[PBEsol] Sc3Zr3FeInBi (P-6): volume = 21.3 Å³ per atom
[r²SCAN] RhGa6 (C2/c): volume = 16.8 Å³ per atom
[HSE06] A-type gadolinium(III) oxide: volume = 14.2 Å³ per atom; vs expt.: Gd2O3 (Ia-3): volume 15.70 Å³/atom (diffraction)
[HSE06] orthorhombic Ca3YGe2SbTeO14 (Pmna): volume = 11.8 Å³ per atom
[PBEsol] hexagonal SrNi2Ge (P63/mmc): volume = 18.6 Å³ per atom
[r²SCAN] tetragonal GaSnNbO6 (I-4): volume = 11.3 Å³ per atom
[r²SCAN] orthorhombic Ac2Te3S2 (Cmcm): volume = 30.6 Å³ per atom
[r²SCAN] TlO (R-3m): volume = 16.6 Å³ per atom
[r2SCAN+rVV10] YScSnSe4 (R3m): volume = 26.6 Å³ per atom
[r²SCAN] SiO2 (Fddd), no spin: volume = 11.1 Å³ per atom; vs expt.: SiO2 (P3221): volume 12.55 Å³/atom (diffraction)
[r²SCAN] monoclinic Cu3Ni2VO6 (C2/m): volume = 10.7 Å³ per atom
[r²SCAN] BeAl2GeN4 (I-4): volume = 9.9 Å³ per atom
[r²SCAN] rhombohedral InMo2Se4 (R-3m): volume = 22.4 Å³ per atom
[r²SCAN] tetragonal Hf4Ta3Mo4Os (P4/mmm): volume = 17.7 Å³ per atom
[r²SCAN] orthorhombic ordered Mg0.5Zn0.5Sb2 (F222): volume = 29.4 Å³ per atom
[r²SCAN] SbN (P63mc): volume = 21.8 Å³ per atom